First-principles data

We ran r2SCAN+U on SmBiAl2Mo2O12 (space group No. 7) and found that its volume is 11.4 Å^3/atom.
When Ca2TiNbO6 (space group P21/c) is calculated with r2SCAN+rVV10, the volume is 11.6 Å^3/atom.
We ran r2SCAN+D4 on Y3C2 (space group No. 164) and found that its volume is 21.1 Å^3/atom.
When ScIrSb (space group F-43m) is calculated with r2SCAN+rVV10, the volume is 20.7 Å^3/atom.
When BaTi4O9 (space group Pmmn) is calculated with r2SCAN, the volume is 12.4 Å^3/atom.
When HgHf2Zr3Ta2O16 (space group No. 1) is calculated with r2SCAN, the volume is 11.2 Å^3/atom.
We ran r2SCAN on TiNb2 (space group No. 164) and found that its volume is 17.7 Å^3/atom.
We ran HSE06 on zinc-blende AlP (space group F-43m) and found that its volume is 20.6 Å^3/atom.
We ran r2SCAN on C-type Sc2O3 and found that its volume is 11.9 Å^3/atom. Experiment gives it a volume of 11.92 Å³/atom (diffraction).
We ran HSE06 on Bi6O6TeBr4 (space group No. 139) and found that its volume is 22.3 Å^3/atom.
We ran r2SCAN+rVV10 on Sr2LaO3 (space group No. 164) and found that its volume is 16.9 Å^3/atom.
When Ti2MoCu (space group No. 129) is calculated with r2SCAN, the volume is 15.1 Å^3/atom.